Ag6Si2O7 (P2/c): theory against experiment

Volume. Calculations give 13.98 Å³/atom with HSE06, 13.43 Å³/atom with r²SCAN, 13.09 Å³/atom with PBEsol, 13.38 Å³/atom with PET-MAD-S 1.6 (machine-learned potential) and 14.13 Å³/atom with SevenNet-0 (machine-learned potential). Measurements give 13.57 Å³/atom (diffraction).

Density. Calculations give 6.72 g/cm³ with r²SCAN and 6.46 g/cm³ with HSE06. Experiment gives 6.58 g/cm³ (monoclinic, single crystal).